According to MACE-MPA-0 (machine-learned potential), TaNb2MoCo8 (R3m) has a Hill-averaged shear modulus GH of 79.23 GPa, a Young's modulus E in the Hill approximation of 212.7 GPa, an elastic constant C11 of 334.9 GPa, an elastic constant C12 of 176.1 GPa, an elastic constant C13 of 164.3 GPa and an elastic constant C33 of 342.1 GPa.
At the PET-OMat-S (machine-learned potential) level, Cd3Be3S5Te (P3m1) shows a Hill-averaged shear modulus GH of 17.87 GPa, a Young's modulus E in the Hill approximation of 48.56 GPa, an elastic constant C11 of 71.31 GPa, an elastic constant C12 of 40.77 GPa, an elastic constant C13 of 43.40 GPa and an elastic constant C33 of 140.7 GPa.
At the MACE-MPA-0 (machine-learned potential) level, NaNbO2 (P3m1) (remark: doubtful: it relaxed to a cell whose proportions differ from the given one's by over 8%) shows a Hill-averaged shear modulus GH of 39.04 GPa, a Young's modulus E in the Hill approximation of 105.5 GPa, an elastic constant C11 of 193.9 GPa, an elastic constant C12 of 92.56 GPa, an elastic constant C13 of 77.19 GPa and an elastic constant C33 of 187.2 GPa.
According to SevenNet-0 (machine-learned potential), La2FeAlO6 (P4/mmm) has a Hill-averaged shear modulus GH of 92.02 GPa, a Young's modulus E in the Hill approximation of 235.3 GPa, an elastic constant C11 of 299.1 GPa, an elastic constant C12 of 110.0 GPa, an elastic constant C13 of 118.3 GPa and an elastic constant C33 of 304.9 GPa.
According to DFT (PBE), InScAl2N4 (P-42m) has a Hill-averaged shear modulus GH of 69.84 GPa, a Young's modulus E in the Hill approximation of 182.6 GPa, an elastic constant C11 of 207.3 GPa, an elastic constant C12 of 129.7 GPa and an elastic constant C13 of 130.1 GPa.
At the SevenNet-l3i5 (machine-learned potential) level, Al4PAsSb2 (R3m) shows a Hill-averaged shear modulus GH of 25.58 GPa, a Young's modulus E in the Hill approximation of 66.71 GPa, an elastic constant C11 of 90.81 GPa, an elastic constant C12 of 36.18 GPa, an elastic constant C13 of 38.10 GPa and an elastic constant C33 of 105.3 GPa.
At the r2SCAN+rVV10 level, AuInO2 (R-3m) shows a Hill-averaged shear modulus GH of 33.99 GPa, a Young's modulus E in the Hill approximation of 94.58 GPa, an elastic constant C11 of 187.2 GPa, an elastic constant C12 of 88.11 GPa and an elastic constant C13 of 118.4 GPa.
At the PET-OMAD-S (machine-learned potential) level, Zr3Hf3N8 (Imm2) shows a Hill-averaged shear modulus GH of 117.2 GPa, a Young's modulus E in the Hill approximation of 296.8 GPa, a Voigt-Reuss-Hill Poisson ratio ν_VRH of 0.266, an isotropic aggregate VP of 6.649 km/s, a transverse acoustic velocity vT in polycrystalline form of 3.752 km/s and a θD from elastic constants of 526.8 K.
According to PET-OMat-S (machine-learned potential), MnNiC2O6 (R-3) has a Hill-averaged shear modulus GH of 52.90 GPa, a Young's modulus E in the Hill approximation of 136.7 GPa, an elastic constant C11 of 225.8 GPa, an elastic constant C12 of 80.60 GPa, an elastic constant C13 of 69.70 GPa and an elastic constant C33 of 131.3 GPa.
At the DFT (PBEsol) level, TaNbP2 (Cm) (remark: doubtful) shows a Hill-averaged shear modulus GH of 112.9 GPa, a Young's modulus E in the Hill approximation of 287.3 GPa, a Voigt-Reuss-Hill Poisson ratio ν_VRH of 0.273, an isotropic aggregate VP of 6.340 km/s, a transverse acoustic velocity vT in polycrystalline form of 3.543 km/s and a θD from elastic constants of 470.9 K.
At the DFT (PBE) level, wurtzite aluminum antimonide (at a pressure of 0.5 GPa) shows a Hill-averaged shear modulus GH of 28.29 GPa, a Young's modulus E in the Hill approximation of 71.79 GPa, an elastic constant C11 of 93.45 GPa, an elastic constant C12 of 35.41 GPa and an elastic constant C13 of 25.14 GPa. In the lab, AlSb (F-43m) at ambient pressure shows a shear modulus of 31.9 GPa. In the lab, AlSb (zincblende, F-43m) at ambient pressure shows a Young's modulus of 79.4 GPa (isotropic polycrystal average).
According to DFT (PBEsol), CdCl2 (Pnnm) (on the lattice of CaCl2) has a Hill-averaged shear modulus GH of 8.42 GPa, a Young's modulus E in the Hill approximation of 22.15 GPa, a Voigt-Reuss-Hill Poisson ratio ν_VRH of 0.316, an isotropic aggregate VP of 2.899 km/s and a transverse acoustic velocity vT in polycrystalline form of 1.505 km/s.
At the DFT (PBE) level, GaBAs2 (P-4m2) shows a Hill-averaged shear modulus GH of 64.32 GPa, a Young's modulus E in the Hill approximation of 154.8 GPa, an elastic constant C11 of 177.9 GPa, an elastic constant C12 of 24.44 GPa and an elastic constant C13 of 52.60 GPa.
At the PBE+D3(BJ) level, TiSSe (P3m1) (in the HfSSe lattice) shows a Hill-averaged shear modulus GH of 16.98 GPa, a Young's modulus E in the Hill approximation of 36.60 GPa, an elastic constant C11 of 78.90 GPa, an elastic constant C12 of 8.57 GPa, an elastic constant C13 of -1.84 GPa and an elastic constant C33 of 12.22 GPa.
According to PET-OMAD-S (machine-learned potential), aluminum (Al) has a Hill-averaged shear modulus GH of 37.24 GPa, a Young's modulus E in the Hill approximation of 96.97 GPa, an elastic constant C11 of 122.0 GPa, an elastic constant C12 of 61.32 GPa, an elastic constant C44 of 42.70 GPa and a Voigt-Reuss-Hill Poisson ratio ν_VRH of 0.302. In experiments on it, the shear modulus is 26.1 GPa (fcc, polycrystal), the Young's modulus is 69 GPa (wire), the C11 is 112 GPa (single crystal, 293 K), the C12 is 61.3 GPa (cubic, single crystal, 298 K), the C44 is 28.34 GPa (single crystal, 298 K) and the Poisson's ratio is 0.34 (face-centered cubic).
According to PET-OMat-S (machine-learned potential), rock-salt lanthanum nitride (Fm-3m) has a Hill-averaged shear modulus GH of 65.03 GPa, a Young's modulus E in the Hill approximation of 164.8 GPa, an elastic constant C11 of 201.1 GPa, an elastic constant C12 of 76.67 GPa, an elastic constant C44 of 66.99 GPa and a Voigt-Reuss-Hill Poisson ratio ν_VRH of 0.267.
At the DFT (PBE) level, Mg2ZrGeO6 (R3) shows a Hill-averaged shear modulus GH of 74.85 GPa, a Young's modulus E in the Hill approximation of 192.3 GPa, an elastic constant C11 of 277.6 GPa, an elastic constant C12 of 127.3 GPa and an elastic constant C13 of 79.10 GPa.
At the DFT-LDA level, PbSiC2 (R3m) shows a Hill-averaged shear modulus GH of 99.45 GPa, a Young's modulus E in the Hill approximation of 243.6 GPa, an elastic constant C11 of 293.5 GPa, an elastic constant C12 of 78.12 GPa and an elastic constant C13 of 59.86 GPa.
At the PET-OMAD-S (machine-learned potential) level, Cd4HgS5 (P3m1) shows a Hill-averaged shear modulus GH of 15.87 GPa, a Young's modulus E in the Hill approximation of 43.75 GPa, an elastic constant C11 of 82.03 GPa, an elastic constant C12 of 52.53 GPa, an elastic constant C13 of 44.07 GPa and an elastic constant C33 of 93.82 GPa.
At the PBE+D4 level, Li2CdSiTe4 (I-4) shows a Hill-averaged shear modulus GH of 13.20 GPa, a Young's modulus E in the Hill approximation of 34.79 GPa, an elastic constant C11 of 43.44 GPa, an elastic constant C12 of 23.20 GPa and an elastic constant C13 of 27.51 GPa.
At the DFT (PBE) level, HfZr3O8 (P2) shows a Hill-averaged shear modulus GH of 69.21 GPa, a Young's modulus E in the Hill approximation of 182.3 GPa, a Voigt-Reuss-Hill Poisson ratio ν_VRH of 0.317, an isotropic aggregate VP of 6.377 km/s and a transverse acoustic velocity vT in polycrystalline form of 3.303 km/s.
At the PBE+D4 level, trigonal Te (P3121) shows a Hill-averaged shear modulus GH of 24.55 GPa, a Young's modulus E in the Hill approximation of 60.72 GPa, an elastic constant C11 of 58.71 GPa, an elastic constant C12 of 13.70 GPa, an elastic constant C13 of 34.38 GPa and an elastic constant C33 of 85.04 GPa. As measured, Te (P3121) has a shear modulus of 16 GPa (trigonal), a Young's modulus of 41.16 GPa (hexagonal), a C11 of 33 GPa (single crystal), a C12 of 8.45 GPa (single crystal), a C13 of 25.7 GPa (trigonal, single crystal, 298 K) and a C33 of 72.2 GPa (single crystal, 295 K, sound velocity).
According to MACE-MPA-0 (machine-learned potential), MnZnTi2O6 (R3) has a Hill-averaged shear modulus GH of 57.13 GPa, a Young's modulus E in the Hill approximation of 154.6 GPa, an elastic constant C11 of 300.5 GPa, an elastic constant C12 of 151.3 GPa, an elastic constant C13 of 108.0 GPa and an elastic constant C33 of 253.7 GPa.
At the PBE+D4 level, wurtzite indium antimonide (optimized starting from the Cmc2_1 phase) (remark: doubtful) shows a Hill-averaged shear modulus GH of 18.03 GPa, a Young's modulus E in the Hill approximation of 47.32 GPa, an elastic constant C11 of 67.32 GPa, an elastic constant C12 of 34.42 GPa, an elastic constant C13 of 22.48 GPa and an elastic constant C33 of 84.71 GPa. In experiments on InSb (F-43m), the shear modulus is 23 GPa (isotropic average). In experiments on InSb (zincblende, F-43m), the Young's modulus is 61.9 GPa (isotropic polycrystal average).
At the SevenNet-l3i5 (machine-learned potential) level, HfTiNbN3 (P3m1) shows a Hill-averaged shear modulus GH of 99.22 GPa, a Young's modulus E in the Hill approximation of 261.5 GPa, an elastic constant C11 of 351.8 GPa, an elastic constant C12 of 151.0 GPa, an elastic constant C13 of 204.1 GPa and an elastic constant C33 of 337.4 GPa.
At the PET-OMat-S (machine-learned potential) level, NbWSi (P-62m) shows a Hill-averaged shear modulus GH of 110.2 GPa, a Young's modulus E in the Hill approximation of 283.6 GPa, an elastic constant C11 of 374.9 GPa, an elastic constant C12 of 157.1 GPa, an elastic constant C13 of 160.4 GPa and an elastic constant C33 of 301.4 GPa.
According to optB88-vdW, CuAu-ordered AgInSe2 (P-4m2) has a Hill-averaged shear modulus GH of 10.27 GPa, a Young's modulus E in the Hill approximation of 28.68 GPa, an elastic constant C11 of 66.63 GPa, an elastic constant C12 of 29.48 GPa, an elastic constant C13 of 41.43 GPa and an elastic constant C33 of 58.28 GPa.
At the DFT (PBE) level, hexagonal yttrium oxide (P-3m1) shows a Hill-averaged shear modulus GH of 42.70 GPa, a Young's modulus E in the Hill approximation of 116.3 GPa, an elastic constant C11 of 240.6 GPa, an elastic constant C12 of 137.1 GPa and an elastic constant C13 of 93.05 GPa. In experiments on Y2O3 (Ia-3), the shear modulus is 67 GPa. In experiments on Y2O3 (cubic, Ia-3), the Young's modulus is 173 GPa.
At the CHGNet 0.3.0 (machine-learned potential) level, HfV3O8 (P2/m) shows a Hill-averaged shear modulus GH of 63.65 GPa, a Young's modulus E in the Hill approximation of 172.3 GPa, a Voigt-Reuss-Hill Poisson ratio ν_VRH of 0.354, an isotropic aggregate VP of 6.949 km/s, a transverse acoustic velocity vT in polycrystalline form of 3.306 km/s and a θD from elastic constants of 499.1 K.
According to PET-OMat-S (machine-learned potential), RuCoNiSi6 (I4mm) has a Hill-averaged shear modulus GH of 45.46 GPa, a Young's modulus E in the Hill approximation of 123.8 GPa, an elastic constant C11 of 196.0 GPa, an elastic constant C12 of 105.4 GPa, an elastic constant C13 of 138.0 GPa and an elastic constant C33 of 198.9 GPa.
According to Stillinger-Weber (force field), HgZnSTe (P3m1) has a Hill-averaged shear modulus GH of 22.02 GPa, a Young's modulus E in the Hill approximation of 60.16 GPa, an elastic constant C11 of 110.0 GPa, an elastic constant C12 of 65.93 GPa, an elastic constant C13 of 56.10 GPa and an elastic constant C33 of 100.6 GPa.
At the MACE-MPA-0 (machine-learned potential) level, Pb6MgSe7 (R-3m) shows a Hill-averaged shear modulus GH of 21.38 GPa, a Young's modulus E in the Hill approximation of 55.53 GPa, an elastic constant C11 of 69.22 GPa, an elastic constant C12 of 30.29 GPa, an elastic constant C13 of 36.23 GPa and an elastic constant C33 of 69.74 GPa.